Simulation summary

Crystal, Space group, System, experiment, Functional, Average volume per atom [Å³/atom]
S, No. 221, -, "S (Fddd): volume = 26.15 Å³/atom (293 K, diffraction)", PET-OMat-S (machine-learned potential), 17
GaInAsBi, No. 160, -, -, AM05, 30
ordered NbS1.25Se0.75, No. 156, -, -, GFN1-xTB (tight binding), 16
MgSrH4, No. 36, at a pressure of 2 GPa, -, PET-OMat-S (machine-learned potential), 12
ordered PbZr0.5Ti0.5O3, No. 87, -, -, MACE-MPA-0 (machine-learned potential), 14
AuBa2SbS4, No. 47, at a pressure of 1.5 GPa, -, PBEsol, 27
AlIn2NAs2, No. 156, -, -, PBEsol, 22
Sn2InCu3Ag2, No. 6, -1% uniaxial deformation along [010], -, PBE, 19
ordered Hf0.5Ti0.5WMo, No. 44, +1% equibiaxial strain in (001), -, PBEsol, 17
MoTaTi2Se8, No. 25, +1.2% equibiaxial strain in (010), -, rev-vdW-DF2, 22
Mo2RhPt, Pmm2, +0.8% biaxial strain in the (100) plane, -, PBEsol, 15
Sn6CuCo5, No. 164, -, -, MS2, 17
VAlO4, No. 113, -, -, PBEsol, 10
NbNaO3, No. 160, +1.6% uniaxial deformation along [0001], unstrained NbNaO3 (Pbcm): volume = 11.88 Å³/atom (diffraction), PBEsol, 12
CdZnTe2, P3m1, -1.6% biaxial strain in the (0001) plane, -, PET-OMat-S (machine-learned potential), 32
wurtzite GaP, -, -, GaP (F-43m): volume = 20.24 Å³/atom (diffraction), LDA, 20
ordered MgSn0.5Si0.5N2, No. 5, -, -, PBE, 12
ordered Cd0.5Zn0.5O, No. 156, -, -, PET-OMAD-S (machine-learned potential), 14
PbMg2Sr, No. 123, -, -, PET-MAD-S 1.6 (machine-learned potential), 30
Ca7Ni4Sn13, P4/m, -, volume = 24.01 Å³/atom (diffraction), PBE, 24
ZnS, No. 194, -, "ZnS (8-layer polytype, P63mc): volume = 19.71 Å³/atom (diffraction)", LDA, 16
Al3Cu3Ir2, No. 187, at a pressure of 6 GPa, -, PBE, 14
AlCu7, No. 166, -0.8% equibiaxial strain in (11-20), -, PBEsol, 12
MgZnF4, I41/amd, -, -, PBE+D3, 10